DFT results

Ba2CuAgCd2S5 [Cm] by HSE => calculated Eg^dir 2.047 eV
CeZn2GaAl [Imm2] by r²SCAN => volume per atom 19 Å³/atom
CuAl2-type Ta2Ni, +3% biaxial (001) strain at constant perpendicular cell length by r²SCAN => wavenumber of the lowest-lying optical phonon at the Brillouin zone centre (negative if imaginary) 67.43 cm⁻¹
KGaO2 [I-42d] by r2SCAN+D3(BJ) => harmonic mean of the directional hole effective masses 3.573 m_e
KHClI [Pm] by r²SCAN (remark: without LO-TO splitting) => ω_max(Γ) 2061 cm⁻¹
Ge5Si2C [Cmm2], at 16 GPa by PET-OMat-S (machine-learned potential) (remark: without LO-TO splitting) => ω_max(Γ) 694 cm⁻¹
ZnGaAlS2O2 [C2], +2% biaxial (001) strain at constant perpendicular cell length by r²SCAN => calculated bandgap energy 1.8 eV
CsScS2O8 [P-3m1], fixed RbScS2O8 cell by DFT-LDA => calculated Eg^dir 4.335 eV
α-AgGaO2 [R-3m], (0001) biaxial strain, ε = -3% by DD-r2SCANH => calculated bandgap energy 2.3 eV; vs observed: unstrained AgGaO2 (R-3m): optical gap = 2.38 eV (optical onset)
BaSr2Ga3Sn3H3 [R3], fixed BaSr2In3Sn3H3 cell by HSE => calculated Eg^dir 0.309 eV
AlNi [Cmmm] by EAM (force field) => highest Gamma-point phonon wavenumber of the calculated cell 319.2 cm⁻¹
Ca3Li2Zn2P4 [P-3m1] by GGA-PBEsol => volume per atom 19 Å³/atom